{"compound": "cesium germanium triiodide (CsGeI3)", "space_group": "P4/mbm", "method": "DFT-PBEsol", "remark": "doubtful: it includes the strain energy of another functional's geometry", "E_form [eV/atom]": -1.0}
{"compound": "cubic LAO", "space_group": "Pm-3m", "system": "+2% biaxial strain in the (001) plane, other dimensions held", "method": "PET-MAD-S 1.6 (machine-learned potential)", "remark": "without LO-TO splitting", "maximum zone-center phonon frequency (no LO-TO splitting) [cm-1]": 643}
{"compound": "IrIn", "space_group": "Pm-3m", "system": "+2% biaxial strain in the (001) plane", "method": "PET-OMat-S (machine-learned potential)", "lowest zone-center optical phonon frequency (negative if imaginary) [cm-1]": 143.5}
{"compound": "Au2CuSn3", "space_group": "Cm", "system": "-1% biaxial strain in the (010) plane", "method": "DFT-r2SCAN", "total energy per atom referenced to zero strain [meV/atom]": 1.568, "mean in-plane stress σ∥ (positive = tensile) [GPa]": -1.223}
{"compound": "Ta2Mo2O11", "space_group": "R-3m", "system": "+0.75% uniaxial strain along [11-20]", "experiment": "unstrained Ta2Mo2O11 (R-3m): a = 5.625, c = 25.151 Å (296 K, powder X-ray diffraction)", "method": "PBE+D3(BJ)", "cell parameter a [Å]": 5.676, "cell parameter along the c axis [Å]": 25.18, "crystal density [g/cm³]": 5.148, "nearest-neighbor distance averaged over all atoms [Å]": 1.815, "minimum first-shell coordination distance d_min of Ta [Å]": 1.919, "longest Ta bond length in the first coordination shell [Å]": 2.053}
{"compound": "HfGeSi4N8", "space_group": "Pm", "system": "+2.4% biaxial strain in the (001) plane", "method": "GFN1-xTB (tight binding)", "remark": "doubtful", "electron band mass [m_0]": 4.67}
{"compound": "YGaAl4N6", "space_group": "Cm", "system": "+0.5% biaxial strain in the (001) plane", "method": "rev-vdW-DF2", "remark": "doubtful", "hole effective mass (harmonic mean over directions) [m_0]": 2.106}
{"compound": "WC-type tantalum mononitride", "system": "-0.5% biaxial strain in the (0001) plane", "experiment": "unstrained TaN (WC type, P-6m2): a = 2.936, c = 2.886 Å; unstrained TaN (ε, hexagonal B35): density = 14.3 g/cm³", "method": "DFT-PBEsol", "cell parameter a [Å]": 2.909, "cell parameter along the c axis [Å]": 2.876, "crystal density [g/cm³]": 15.36, "nearest-neighbor distance averaged over all atoms [Å]": 2.211, "minimum first-shell coordination distance d_min of N [Å]": 2.211, "longest N bond length in the first coordination shell [Å]": 2.211}
{"compound": "molybdenum diselenide (MoSe2)", "system": "isolated sheet", "method": "MACE-MPA-0 (machine-learned potential)", "remark": "without LO-TO splitting", "maximum zone-center phonon frequency (no LO-TO splitting) [cm-1]": 332}
{"compound": "Ba2LaRuO6", "space_group": "R-3", "experiment": "Ba2LaRuO6 (P-1): ordered moment = 1.96 μB (powder, for Ru, neutron diffraction)", "method": "AM05", "highest spin magnetic moment among all atomic sites [μB]": 1.857}
{"compound": "WTiMo2Te8", "space_group": "Pm", "system": "+3% biaxial strain in the (010) plane", "method": "PBE+D3(BJ)", "volume [Å3/atom]": 25}
{"compound": "scandia (Sc2O3)", "space_group": "R-3c", "experiment": "Sc2O3 (Ia-3): bulk modulus = 154 GPa", "method": "DFT-PBE", "bulk modulus K [GPa]": 174}
{"compound": "1T-PtSe2", "space_group": "P-3m1", "system": "+1% biaxial strain in the (0001) plane", "method": "vdW-DF-cx", "DOS within ~0.2 eV of EF [states/eV per atom]": 0.246, "total energy per atom referenced to zero strain [meV/atom]": 2.033, "mean in-plane stress σ∥ (positive = tensile) [GPa]": 1.459}
{"compound": "ordered Ga0.5Al0.5BSb2", "space_group": "Pmm2", "method": "rVV10", "E_form [eV/atom]": 0.7}
{"compound": "B5P3AsSb", "space_group": "R3m", "method": "PET-OMAD-S (machine-learned potential)", "polycrystalline shear modulus in the Voigt-Reuss-Hill approximation [GPa]": 104.6, "E_VRH [GPa]": 251.8, "Poisson's ratio (Voigt–Reuss–Hill average)": 0.203, "empirical Vickers hardness estimate [GPa]": 15.80, "aggregate compressional wave velocity VP [km s⁻¹]": 8.045, "polycrystalline transverse sound velocity [km s⁻¹]": 4.910}
{"compound": "ordered HgSe0.8Te0.2", "space_group": "I-4m2", "system": "+2% uniaxial strain along [001]", "method": "MACE-MPA-0 (machine-learned potential)", "total energy per atom referenced to zero strain [meV/atom]": 0.780, "axial stress under uniaxial loading (tensile positive) [GPa]": 0.402}
{"compound": "zinc-blende CuCl", "space_group": "F-43m", "experiment": "band gap = 3.42 eV (zincblende, 4 K, exciton absorption series)", "method": "B3LYP", "calculated band gap Eg [eV]": 2.8}
{"compound": "SbInSe2Te", "system": "isolated sheet", "method": "DFT-PBEsol", "remark": "doubtful", "CBM depth below vacuum [eV]": 5.0}
{"compound": "Be3AlPBi2", "space_group": "P-6m2", "system": "at 4 GPa", "method": "SevenNet-0 (machine-learned potential)", "volume [Å3/atom]": 19}
{"compound": "Sc5Y2N7", "space_group": "R-3m", "method": "DFT-PBE", "E_form [eV/atom]": -1.8}
{"compound": "L10 CoPt", "space_group": "P4/mmm", "experiment": "ordered moment = 1.7 μB (for Co, on a powder)", "method": "DFT-PBEsol", "DOS within ~0.2 eV of EF [states/eV per atom]": 1.160, "Fermi-surface average of vF [10⁵ m/s]": 3.691, "spin polarization near the Fermi level [%]": -67.27, "highest spin magnetic moment among all atomic sites [μB]": 1.995}
{"compound": "ordered Ga0.625Al0.375As", "space_group": "P3m1", "system": "P3m1 order with 12% unlike pairs", "method": "DFT (LDA)", "remark": "doubtful: it includes the strain energy of another functional's geometry", "E_form [eV/atom]": -0.3}
{"compound": "sodium lanthanum titanate (NaLaTi2O6)", "space_group": "P4/mmm", "method": "DFT-PBEsol", "E_form [eV/atom]": -3.1}
{"compound": "TiLi", "space_group": "P4/nmm", "method": "DFT-PBEsol", "crystal density [g/cm³]": 2.543, "nearest-neighbor distance averaged over all atoms [Å]": 2.761, "cell parameter a [Å]": 2.801, "cell parameter along the c axis [Å]": 9.126, "⟨d⟩ from the Li site to its 12 NNs [Å]": 3.016}
{"compound": "MgAu2SnSe4", "space_group": "C2/m", "method": "DFT-PBEsol", "remark": "doubtful: it includes the strain energy of another functional's geometry", "E_form [eV/atom]": -0.3}
{"compound": "TiTe2", "space_group": "Pa-3", "method": "DFT-PBEsol", "DOS within ~0.4 eV of EF [states/eV per atom]": 1.295, "spin polarization near the Fermi level [%]": 14.30, "highest spin magnetic moment among all atomic sites [μB]": 0.191}
{"compound": "Sr2RuO2S2", "space_group": "I4/mmm", "system": "+0.75% biaxial strain in the (110) plane", "method": "WC", "DOS within ~0.2 eV of EF [states/eV per atom]": 0.503, "spin polarization near the Fermi level [%]": -37.44, "highest spin magnetic moment among all atomic sites [μB]": 1.206}
{"compound": "HfW2MoN4", "space_group": "P-3m1", "system": "+1.5% biaxial strain in the (10-10) plane", "method": "DFT-r2SCAN", "cell parameter along the c axis [Å]": 11.77, "crystal density [g/cm³]": 13.61, "nearest-neighbor distance averaged over all atoms [Å]": 2.209, "minimum first-shell coordination distance d_min of Hf [Å]": 2.278, "longest Hf bond length in the first coordination shell [Å]": 2.288, "strain component in the direction normal to (10-10) [%]": -1.066}
{"compound": "MgCuPBr", "space_group": "R3m", "method": "DFT (LDA)", "DOS within ~0.2 eV of EF [states/eV per atom]": 0.300, "Fermi-surface average of vF [10⁵ m/s]": 5.571}
{"compound": "ordered Zr0.5Ti0.5Si0.75Ge0.25", "space_group": "Pm", "system": "+1.5% shear strain between [100] and [001]", "method": "DFT-PBEsol", "DOS within ~0.2 eV of EF [states/eV per atom]": 0.288, "total energy per atom referenced to zero strain [meV/atom]": 1.106, "τ_shear [GPa]": 1.430}
{"compound": "Sr2TiSnO6", "space_group": "I4/m", "system": "+3% uniaxial strain along [110], other dimensions held", "method": "GLLB-SC", "calculated Eg^dir [eV]": 4.723}
{"compound": "LaAlSi", "space_group": "I41md", "system": "+2% biaxial strain in the (001) plane", "method": "PBEsol+D3(BJ)", "volume [Å3/atom]": 22}